Simulation summary

Si2 Ti1 Zr1 in P21/m | PET-MAD-S 1.6 (machine-learned potential) | V/N 16.3 Å^3/atom
Al1 Ba1 Pt1 in P-6m2 | PBE | V/N 27.7 Å^3/atom
S8 Sn3 Zr1 in R-3m | PET-OMat-S (machine-learned potential) | V/N 24.3 Å^3/atom
Co4 Ru1 Si10 in R-3m, +1.5% [0001] uniaxial strain | PET-OMat-S (machine-learned potential) | V/N 13.4 Å^3/atom
wurtzite ZnS | PBE | V/N 20.3 Å^3/atom; vs observed: volume 19.81 Å³/atom (diffraction)
Br1 P1 Ta4 in P4mm | PBE | V/N 19.8 Å^3/atom
As1 B2 N1 in P-4m2, ε_biax = -1% in the (110) plane | rSCAN | V/N 9.4 Å^3/atom
In2 S3 Sb2 Te3 in Cm | PET-OMat-S+D3(BJ) (machine-learned potential) | V/N 27.0 Å^3/atom